Calculations on CaV3O6 (P42/nmc) with r²SCAN+U yield a maximum local moment m_max of 1.60 μ_B, a Js of 0.56 T, a magnitude of the spin polarisation of the Fermi-level density of states of 100 % and an energy of the lowest non-ferromagnetic order relative to the ferromagnetic state of 11 meV per magnetic atom. With r²SCAN, we obtain for NaCuNiSnO4 (P2/m) a maximum local moment m_max of 1.63 μ_B, a Js of 0.00 T and an energy of the lowest non-ferromagnetic order relative to the ferromagnetic state of -6 meV per magnetic atom. Calculations on PdZrF6 (R-3) with r²SCAN yield a maximum local moment m_max of 1.47 μ_B, a Js of 0.00 T and an energy of the lowest non-ferromagnetic order relative to the ferromagnetic state of -6 meV per magnetic atom. With r²SCAN+U, we obtain for quadruple perovskite NdCu3Fe4O12 (remark: 4f moments left out) a maximum local moment m_max of 3.91 μ_B, a Js of 0.00 T and an energy of the lowest non-ferromagnetic order relative to the ferromagnetic state of -192 meV per magnetic atom. Calculations on Sr4MnTi3O12 (Im-3m) with r²SCAN+U yield a maximum local moment m_max of 2.58 μ_B, a Js of 0.00 T and an energy of the lowest non-ferromagnetic order relative to the ferromagnetic state of -3 meV per magnetic atom. Calculations on ScMgZr (I4/mmm) with r²SCAN yield a maximum local moment m_max of 0.36 μ_B, a Js of 0.00 T, a magnitude of the spin polarisation of the Fermi-level density of states of 0.00 % and an energy of the lowest non-ferromagnetic order relative to the ferromagnetic state of -14 meV per magnetic atom. Calculations on Fe7Al12 (P-1) with r²SCAN yield a maximum local moment m_max of 2.40 μ_B, a Js of 0.00 T, a magnitude of the spin polarisation of the Fermi-level density of states of 0.00 % and an energy of the lowest non-ferromagnetic order relative to the ferromagnetic state of -7 meV per magnetic atom. With r²SCAN+U, we obtain for Ag2CuTiO4 (P2/m) a maximum local moment m_max of 0.69 μ_B, a Js of 0.00 T and an energy of the lowest non-ferromagnetic order relative to the ferromagnetic state of -2 meV per magnetic atom. Calculations on Ba2VCl6 (P21/c) with r²SCAN (remark: the magnetic order is undecided) yield a maximum local moment m_max of 2.45 μ_B, a Js of 0.00 T and an energy of the lowest non-ferromagnetic order relative to the ferromagnetic state of 0.0 meV per magnetic atom. With r²SCANh, we obtain for alpha-Cu3V2O8 a maximum local moment m_max of 0.73 μ_B, a Js of 0.00 T and an energy of the lowest non-ferromagnetic order relative to the ferromagnetic state of -4 meV per magnetic atom. With r²SCAN+rVV10, we obtain for LiCa3Te4 (Pm-3m) a maximum local moment m_max of 0.17 μ_B, a Js of 0.04 T, a magnitude of the spin polarisation of the Fermi-level density of states of 52 % and an energy of the lowest non-ferromagnetic order relative to the ferromagnetic state of 4 meV per magnetic atom. Calculations on Heusler Co2TaAl with r²SCAN yield a maximum local moment m_max of 1.18 μ_B, a Js of 0.45 T, a magnitude of the spin polarisation of the Fermi-level density of states of 100 % and an energy of the lowest non-ferromagnetic order relative to the ferromagnetic state of 131 meV per magnetic atom. Measurements on it find an ordered moment of 0.75 μB (for Co) and a saturation moment per atom of 0.375 μB. With r²SCAN, we obtain for GdPd5Al2 (I4/mmm) (remark: the magnetic order is undecided) a maximum local moment m_max of 7.04 μ_B, a Js of 0.00 T, a magnitude of the spin polarisation of the Fermi-level density of states of 0.00 % and an energy of the lowest non-ferromagnetic order relative to the ferromagnetic state of -1 meV per magnetic atom. Calculations on Ti4Al (Imma) with r²SCAN yield a maximum local moment m_max of 0.97 μ_B, a Js of 0.00 T and a magnitude of the spin polarisation of the Fermi-level density of states of 0.00 %. Calculations on V2RuGe (F-43m) with r²SCAN yield a maximum local moment m_max of 1.87 μ_B, a Js of 0.41 T, a magnitude of the spin polarisation of the Fermi-level density of states of 87 % and an energy of the lowest non-ferromagnetic order relative to the ferromagnetic state of 57 meV per magnetic atom. With r²SCAN+U, we obtain for V6O13 (Cm) (remark: the magnetic order is undecided) a maximum local moment m_max of 0.94 μ_B, a Js of 0.21 T, a magnitude of the spin polarisation of the Fermi-level density of states of 100 % and an energy of the lowest non-ferromagnetic order relative to the ferromagnetic state of 1 meV per magnetic atom. With r²SCAN, we obtain for Cr3MnAl2 (P4mm) a maximum local moment m_max of 3.32 μ_B, a Js of 0.09 T and a magnitude of the spin polarisation of the Fermi-level density of states of 7 %. With r²SCAN+U, we obtain for Nd2NiMnO6 (P21/c) (remark: 4f moments left out) a maximum local moment m_max of 2.73 μ_B, a Js of 0.51 T and an energy of the lowest non-ferromagnetic order relative to the ferromagnetic state of 26 meV per magnetic atom. Calculations on Fe3Ni13 (P-6m2) with r²SCAN yield a maximum local moment m_max of 3.15 μ_B, a Js of 1.25 T, a magnitude of the spin polarisation of the Fermi-level density of states of 63 % and an energy of the lowest non-ferromagnetic order relative to the ferromagnetic state of 43 meV per magnetic atom. Calculations on CaFe2O4 (Fd-3m) with r²SCAN+U yield a maximum local moment m_max of 4.02 μ_B, a Js of 0.00 T and an energy of the lowest non-ferromagnetic order relative to the ferromagnetic state of -17 meV per magnetic atom. In the lab, CaFe2O4 (Pnma) shows an ordered moment of 4 μB (for Fe, 4.2 K). With PBE0, we obtain for CrF3 (R-3c) a maximum local moment m_max of 2.42 μ_B, a Js of 0.00 T and an energy of the lowest non-ferromagnetic order relative to the ferromagnetic state of -21 meV per magnetic atom. When it is measured, the ordered moment is 3 μB (rhombohedral VF3 type, for Cr, neutron diffraction). Calculations on CuCrTeO6 (P42nm) with r²SCAN+U yield a maximum local moment m_max of 2.25 μ_B, a Js of 0.13 T, a magnitude of the spin polarisation of the Fermi-level density of states of 100 % and an energy of the lowest non-ferromagnetic order relative to the ferromagnetic state of -72 meV per magnetic atom. Calculations on Fe4Co (I4/mmm) with r²SCAN yield a maximum local moment m_max of 2.90 μ_B, a Js of 2.51 T, a magnitude of the spin polarisation of the Fermi-level density of states of 39 % and an energy of the lowest non-ferromagnetic order relative to the ferromagnetic state of 151 meV per magnetic atom. Calculations on L10 CrPt with r²SCAN yield a maximum local moment m_max of 3.06 μ_B, a Js of 0.00 T, a magnitude of the spin polarisation of the Fermi-level density of states of 0.00 % and an energy of the lowest non-ferromagnetic order relative to the ferromagnetic state of -429 meV per magnetic atom. As measured, CrPt (CuAu (L1_0) type, P4/mmm) has an ordered moment of 2.24 μB (for Cr, 298 K, neutron diffraction). Calculations on Tm5Co2Au (I4/mcm) with r²SCAN (remark: 4f moments left out) yield a maximum local moment m_max of 0.83 μ_B, a Js of 0.00 T, a magnitude of the spin polarisation of the Fermi-level density of states of 0.00 % and an energy of the lowest non-ferromagnetic order relative to the ferromagnetic state of -11 meV per magnetic atom. With r²SCAN, we obtain for LaCd2 (P6/mmm) (remark: the magnetic order is undecided) a maximum local moment m_max of 0.13 μ_B, a Js of 0.04 T, a magnitude of the spin polarisation of the Fermi-level density of states of 19 % and an energy of the lowest non-ferromagnetic order relative to the ferromagnetic state of 3 meV per magnetic atom. Calculations on NiIr3 (I4/mmm) with r²SCAN+rVV10 yield a maximum local moment m_max of 0.72 μ_B, a Js of 0.27 T, a magnitude of the spin polarisation of the Fermi-level density of states of 16 % and an energy of the lowest non-ferromagnetic order relative to the ferromagnetic state of 15 meV per magnetic atom. Calculations on NbTeSe (R3m) with r²SCAN (remark: the magnetic order is undecided) yield a maximum local moment m_max of 0.53 μ_B, a Js of 0.13 T, a magnitude of the spin polarisation of the Fermi-level density of states of 60 % and an energy of the lowest non-ferromagnetic order relative to the ferromagnetic state of 1 meV per magnetic atom. Calculations on Mn2AlB4 (Immm) with r²SCAN yield a maximum local moment m_max of 2.37 μ_B, a Js of 0.00 T, a magnitude of the spin polarisation of the Fermi-level density of states of 0.00 % and an energy of the lowest non-ferromagnetic order relative to the ferromagnetic state of -34 meV per magnetic atom. Calculations on La2N (R-3m) with r²SCAN yield a maximum local moment m_max of 0.09 μ_B, a Js of 0.11 T and a magnitude of the spin polarisation of the Fermi-level density of states of 28 %. Calculations on CaU2O6 (Immm) with r²SCAN yield a maximum local moment m_max of 0.87 μ_B, a Js of 0.00 T and an energy of the lowest non-ferromagnetic order relative to the ferromagnetic state of -3 meV per magnetic atom. Calculations on Cu2MnSiS4 (Pmn21) with r²SCAN yield a maximum local moment m_max of 4.18 μ_B, a Js of 0.00 T and an energy of the lowest non-ferromagnetic order relative to the ferromagnetic state of -5 meV per magnetic atom. Measurements on it find an ordered moment of 4.1 μB (for Mn, 2 K, neutron powder diffraction).